According to OFR2, In$_{2}$Pt (space group I4/mcm) has a calculated band gap of 0.00 eV.
At the HISS level, Ti$_{5}$WZn$_{2}$ (space group I4/mmm) shows a calculated band gap of 0.00 eV.
At the DFT-LDA level, ordered Hf$_{0.125}$Ti$_{0.875}$O$_{2}$ (space group P1) (under uniaxial strain of +2% in the [001] direction, other dimensions fixed) shows a calculated band gap of 2.31 eV.
According to HSE06 hybrid DFT, Ag$_{2}$CdGeSe$_{3}$Te (space group Cm) (under uniaxial strain of +1% in the [100] direction, other dimensions fixed) has a calculated band gap of 0.72 eV.
According to DFT (PBEsol), CaMgHg$_{2}$Al$_{2}$ (space group P$\bar{3}$m1) has a calculated band gap of 0.00 eV.
According to LDA (VWN), sodium hydrogen selenide (space group P2$_{1}$/m) has a calculated band gap of 2.20 eV.
At the mBEEF level, YScTe$_{4}$ (space group C2/m) shows a calculated band gap of 0.00 eV.
According to HISS, ordered Zr$_{0.5}$Ti$_{2.5}$GaO (space group Amm2) has a calculated band gap of 0.00 eV.
At the HSE06 hybrid DFT level, rhombohedral barium bismuthate (remark: doubtful: the cell's symmetry or starting geometry may have kept it from a lower structure) shows a calculated band gap of 0.98 eV.
At the DFT-LDA level, KFeSe$_{2}$ (space group C2/c) (under biaxial strain of +1.5% in the (001) plane) shows a calculated band gap of 0.28 eV.
According to DFT (PBEsol), Mg2Fe3Ge (space group R-3m) has a calculated band gap of 0.00 eV.
At the r2SCAN meta-GGA level, Sr$_{4}$Pd$_{8}$Bi$_{3}$Sb (space group Fmm2) (under biaxial strain of +3% in the (010) plane) shows a calculated band gap of 0.00 eV.
At the HISS level, C$_{3}$H$_{6}$N$_{8}$ (space group P$\bar{1}$) shows a calculated band gap of 5.85 eV.
According to r2SCAN meta-GGA, ScZrBi (space group I4/mmm) has a calculated band gap of 0.00 eV.
At the HSE06 hybrid DFT level, monoclinic Cu2GeS3 (space group Cc) (+1.12% shear strain between [001] and [010]) shows a calculated band gap of 1.44 eV. Experimentally, unstrained Cu2GeS3 (Cc) has a band gap of 1.59 eV (exciton photoluminescence).
At the WC level, RbPtO$_{6}$I (space group P312) shows a calculated band gap of 2.01 eV.